Computed values

Within r²SCAN+D3(BJ), CuC2N2S2 (P-1) is found to have a near-Fermi-level density of states (DOS, window half-width ≈ 0.4 eV) of 0.237 states/eV per atom.

trigonal Co₂NiSi₆(101̄0) (P3̄m1) (6.6 Å film) was studied in DFT-r2SCAN (remark: doubtful: it includes the strain energy of another functional's geometry), where its E_surf equals 2.07 J m⁻².

orthorhombic HfZrPdPtSi₂ (Pmc2₁) was studied in DFT-PBEsol, where its unit-cell parameter a equals 3.866 Å, its b equals 7.533 Å, its unit-cell edge length c equals 6.551 Å, its crystallographic density D_x equals 10.92 g cm⁻³, its average nearest-neighbour interatomic distance equals 2.553 Å and its shortest interatomic distance d_min equals 2.453 Å.

Within DFT-PBE, cubic CaHF(110) (F4̄3m) (5.7 Å film) (remark: doubtful: it includes the strain energy of another functional's geometry) is found to have an E_surf of 0.56 J m⁻².

L21 Co₂CrSi was studied in DFT (LDA), where its unit-cell parameter a equals 5.525 Å.

cubic InTiF₄(110) (P4̄3m) (7.3 Å film) was studied in DFT-PBE (remark: doubtful: the cells may differ in a second way, such as a distortion that only some of them made, so their differences needn't come from the stated change), where its average nearest-neighbour interatomic distance equals 1.961 Å and its shortest interatomic distance d_min equals 1.813 Å.

trigonal Ga₄In₄As₃PSb₄ (P3m1) was studied in DFT-PBE, where its ΔH_mix relative to GaInAsSb (P3m1) and GaInPSb (P3m1) equals 0.231 meV/atom.

Within PBE0@PBE, the (100) surface of GeSiN2O (P21) (9.6 Å film) is found to have a calculated E_gap of 5.06 eV.

Ge substituting for Al (11-fold site) in Pt2Al3 (P-3m1) (1 in 18) was studied in MACE-MPA-0 (machine-learned potential), where its ΔE_sub equals 1.18 eV.

orthorhombic TaWN₂(100) (Imm2) (4.3 Å film) was studied in PET-OMat-S (machine-learned potential), where its E_surf equals 2.28 J m⁻².

Within MACE-MPA-0 (machine-learned potential), orthorhombic ZrNiSi₂(010) (Pmn2₁) (5.7 Å film) is found to have an E_surf of 1.93 J m⁻².

Within MS2, TaVO5 (P21/m) (remark: doubtful: it includes the strain energy of another functional's geometry) is found to have a formation energy from the elements of -2.61 eV/atom.

Within optB88-vdW, Ba2ZrSnO6 (Fm-3m) is found to have a ΔH_mix relative to BaZrO₃ (Pm3̄m) and BaSnO₃ (Pm3̄m) of -27.64 meV/atom.

Within PBE+D3(BJ), a chlorine substitutional on sulfur in trigonal Pt₃SSe₅ (P3m1) (1 in 4) is found to have a near-Fermi-level density of states (DOS, window half-width ≈ 0.4 eV) of 0.289 states/eV per atom.

cubic KF(001) (Fm3̄m) (10.6 Å film) was studied in SevenNet-l3i5 (machine-learned potential), where its E_surf equals 0.19 J m⁻².

Ga4AlSb5 (R3m) was studied in PET-MAD-S 1.6 (machine-learned potential), where its C44 equals 24.28 GPa.

Within DFT-PBEsol, orthorhombic Ti₂NbCN₂ (Immm) is found to have a unit-cell parameter a of 3.030 Å, a b of 4.297 Å, a unit-cell edge length c of 9.130 Å, a crystallographic density D_x of 6.388 g cm⁻³, an average nearest-neighbour interatomic distance of 2.130 Å and a shortest interatomic distance d_min of 2.125 Å.

monoclinic MgZn₂O₃ (C2) was studied in DFT-PBEsol, where its average volume per atom equals 11.8 A^3/atom.

tetragonal ThOSe(100) (P4/nmm) (8.0 Å film) was studied in DFT-r2SCAN, where its average nearest-neighbour interatomic distance equals 2.530 Å, its z_max − z_min of the slab's atomic positions equals 6.376 Å and its shortest interatomic distance d_min equals 2.227 Å.

An aluminum substitutional on silicon in trigonal SiH (P3̄m1) (1 in 18) was studied in r²SCAN+D3(BJ), where its unit-cell parameter a equals 3.860 Å, its unit-cell edge length c equals 5.007 Å, its average distance from the dopant atom to the nearest neighboring atom equals 1.586 Å and its change in average atomic volume equals 1.376 %.

cubic Be₄CuZn (F4̄3m) was studied in DFT-PBEsol, where its compression modulus equals 133 GPa.

Within DFT-PBEsol, a hafnium substitutional on tantalum in cubic CaTaFe₄ (F4̄3m) (1 in 4) is found to have a ΔE_sub of -0.67 eV.

Within HSE06@PBE, the (11-20) surface of GaAlN2 (P3m1) (4.7 Å film) is found to have a calculated direct band gap of 2.841 eV.

A neutral S vacancy (site 2 of 5) in Cd4HgS5 (Cm) (30-atom cell) was studied in HSE06@PBE, where its calculated maximum gap around the Fermi energy equals 2.199 eV and its calculated energy separation between the highest filled and lowest empty states equals 2.199 eV.

beta-GaSe was studied in PBE0@PBE, where its calculated E_gap equals 2.30 eV. Experiment gives it a band gap of 2.0 eV.

triclinic Ga₆AlInO₁₂ (P1) was studied in DFT-PBEsol, where its effective mass of electrons equals 0.24 m_e.

Within HSE06@PBE, a two-dimensional (2D) nanosheet of monoclinic Cd₂HgCl₆ (C2/m) (1 layer) is found to have a calculated E_gap of 4.21 eV.

Within DFT-PBE, triclinic Sn₂SiGeO₈ (P1) is found to have a ΔH_mix relative to SnSiO₄ (C2) and SnGeO₄ (C2) of 6.073 meV/atom.

monoclinic ordered Cd₀.₂₅Zn₀.₇₅O (Pm) was studied in DFT-PBE, where its formation energy from the elements equals -1.31 eV/atom.

tetragonal ordered Ge₀.₅Si₀.₅O₂(110) (I4₁md) (4.3 Å film) was studied in RPBE, where its EA equals 5.69 eV.

Within DFT-PBEsol, the neutral bismuth vacancy in tetragonal PtBi₂ (I4/mmm) (27-atom cell) is found to have an average displacement of first-nearest-neighbor atoms away from the defect site of 0.196 Å and a maximum atomic displacement in the host lattice of 0.457 Å.

tetragonal Sr₂ScVO₆ (I4/m) was studied in B3LYP, where its calculated maximum gap around the Fermi energy equals 3.003 eV and its calculated energy separation between the highest filled and lowest empty states equals 3.003 eV.